First-principles data

rev-vdW-DF2 predicts that stibnite Sb2S3 (Pnma) (+1.5% uniaxial strain along [001]) has a volume per atom of 24.4 Å³ per atom. Experimentally, unstrained Sb2S3 (Pnma) has a volume of 24.30 Å³/atom (diffraction).

rev-vdW-DF2 gives H₂Cd₂O₃ (P3̄m1) an elastic constant C33 of 76.18 GPa, an elastic constant C44 of 7.05 GPa and a Poisson's ratio ν_H in the Hill approximation of 0.355.